Computed values

Calculations on C1 N3 Ti4 (Cmmm) with r²SCAN yield a cell parameter a of 6.028 Å, a lattice parameter b of 8.531 Å and a unit-cell edge length c of 3.011 Å.

With HISS, we obtain for a nanosheet of Ac2 Br2 Si1 (P-3m1) (3L) an electron affinity χ of 4.1 eV.

With HSE06+D3, we obtain for a nanosheet of Hf1 Se6 Sn2 (R-3) (1L) a calculated direct band gap of 1.449 eV.

With HSE06, we obtain for Ag substituting for Mg (11-fold site) in Mg3Pt2Sn2 (P63/mmc) (1 in 18) a density of states N(E) averaged over approximately EF ± 0.4 eV of 0.261 states/eV per atom.

With r²SCAN, we obtain for Pd on the In site (Pd(In)) in corundum-type In2S3 (dopant: Pd, 25%) a cell parameter a of 6.492 Å, a unit-cell edge length c of 17.39 Å, an average of the 6 shortest interatomic distances from the doping site of 2.453 Å and a change in cell volume per atom of -5.202 %.

Calculations on a (10-10) film of Pd6InBi2 (about 13 Å thick (on the ordered crystal's own axes)) with r²SCAN yield a density of states N(E) averaged over approximately EF ± 0.2 eV of 0.320 states/eV per atom.

With HSE06+D3, we obtain for In2 S1 Sb2 Se1 (Pm) an electron effective mass m* of 0.42 mₑ.

Calculations on Pd5 Sn2 (Ibam) with r2SCAN+D3(BJ)-ATM yield an E_f of -0.5 eV/atom.

Calculations on P on the Te site (P(Te)) (next to 3 Mn and 1 Pd) in Mn1 Pd1 Te2 (R3m) (site fraction 1/14) with r2SCAN+rVV10 yield a substitution energy E_sub of 0.6 eV.

Calculations on Zr substituting for Hf in HfTa2N (P4/nmm) (1 in 8) with r2SCAN+SOC yield a density of states N(E) averaged over approximately EF ± 0.4 eV of 0.628 states/eV per atom.

Calculations on Mo5 Nb6 W1 (Immm) with r²SCAN yield a calculated band-gap energy of 0.0 eV.

With PBEsol+DMFT, we obtain for Hf2MoFe3 (R-3m) (remark: not the ground state) a max. long-lived d moment (PM state) of 0.446 μ_B and a largest instantaneous d-shell magnetic moment of 1.838 μ_B.

With r2SCAN+SOC, we obtain for Ir substituting for V in CV2 (P-3m1) (1 in 18) a substitution energy E_sub of 0.9 eV.

Calculations on a neutral vacancy on the Al sublattice (V(Al)) (site 3 of 4) in Al4 Ga1 N6 Sc1 (P3m1) (supercell size: 36 atoms) with r²SCAN yield a net spin magnetic moment per cell of 3 μ_B and a maximum spin magnetic moment on a single atom of 0.587 μ_B.

Calculations on TiAgAl2 (P4mm) with r2SCAN+D3(BJ)-ATM yield a density of states N(E) averaged over approximately EF ± 0.4 eV of 0.480 states/eV per atom.

With r²SCAN, we obtain for Fe3 Nb2 Si1 (P63/mmc) a density of states N(E) averaged over approximately EF ± 0.4 eV of 0.884 states/eV per atom and a maximum spin magnetic moment on a single atom of 2.489 μ_B.

Calculations on a neutral vacancy on the O sublattice (V(O)) in Al1 B1 Ba1 F2 O3 (P63/m) (supercell size: 48 atoms) with DD-r2SCANH yield a calculated largest eigenvalue gap in the neighborhood of the Fermi level of 7.727 eV and a calculated highest occupied to lowest unoccupied eigenvalue gap of 7.727 eV. Experiment gives undoped Al1 B1 Ba1 F2 O3 (P-62c) an optical gap of 7.52 eV (UV absorption edge).

With r2SCAN+D3(BJ)-ATM, we obtain for Bi substituting for Te in Zn4Se3Te (Pmm2) (1 in 4) (remark: doubtful: the moment doesn't fit the electron count, so bands are partly filled on this k-mesh) a net spin magnetic moment per cell of 0.778 μ_B and a maximum spin magnetic moment on a single atom of 0.178 μ_B.

With r²SCAN, we obtain for the (100) surface of As1 Ga1 Mg1 (C2) (3.7 Å thin film) an ionization potential of 4.4 eV.

Calculations on Al3 Br12 In1 (C2) with PBEsol+D3 (remark: doubtful: it includes the strain energy of another functional's geometry) yield an E_f of -1.4 eV/atom.

With MACE-MPA-0+D3(BJ) (machine-learned potential), we obtain for I2 Mg2 Se1 (R-3m) an E_f of -1.4 eV/atom.

Calculations on La substituting for Ba in BaRh3Ge2 (P6/mmm) (1 in 6) with TPSS yield a density of states N(E) averaged over approximately EF ± 0.4 eV of 0.349 states/eV per atom.

Calculations on neutral antisite In on the Ti sublattice (In(Ti)) (site 2 of 3) in Au1 In4 Ti5 (P4/mmm) (relative to the pure elements, supercell of 40 atoms) with SevenNet-l3i5 (machine-learned potential) yield a formation enthalpy of 0.8 eV.

With r2SCAN+D3(BJ), we obtain for a neutral vacancy on the C sublattice (V(C)) (site 5 of 7) in C7 Hf5 Nb1 Ti1 (Cm) (supercell size: 42 atoms) a density of states N(E) averaged over approximately EF ± 0.4 eV of 0.197 states/eV per atom.

With TM, we obtain for Po substituting for Te in AuCuTeSe3 (P21/m) (1 in 8) (remark: doubtful: it includes the strain energy of another functional's geometry) a substitution energy E_sub of 0.2 eV.

Calculations on S4 Se4 Ta1 W3 (Pmm2) with LAK yield a density of states N(E) averaged over approximately EF ± 0.4 eV of 0.260 states/eV per atom.

With r2SCAN+SOC, we obtain for the (101) surface of Ge1 Si1 Ti4 (P4/mcc) (7.7 Å thin film) a density of states N(E) averaged over approximately EF ± 0.2 eV of 0.818 states/eV per atom.

With PBEsol, we obtain for Nb4Fe2NiPtSn4 (I-4) a hole effective mass mh* harmonically averaged over directions of 1.120 mₑ, a shear modulus (VRH average) of 74.14 GPa, a polycrystalline Young's modulus (Hill) of 194.2 GPa, a maximum zone-centre phonon frequency ω_max of the modelled cell of 281.5 1/cm, a Nb2FePtSn2–Nb2FeNiSn2 mixing energy (I-42d endmembers as reference) of 6.130 meV per atom and a Poisson's ratio (Hill) of 0.309.

Calculations on the (010) surface of VPd11 (Cmmm) (5.8 Å film) with r²SCAN yield a γ_surf of 1.7 J m-2.

Calculations on Ag1 In1 Mg1 S3 (Cm) with PBEsol yield an elastic-constant Debye temperature TD of 231.4 K.

Calculations on Ir2 La3 Pt1 Sn3 (P31m) with r2SCAN+SOC yield a density of states N(E) averaged over approximately EF ± 0.4 eV of 0.449 states/eV per atom.

With PBEsol, we obtain for the (110) surface of Rh3Co7 (Amm2) (7.8 Å film) a workfunction of 4.7 eV.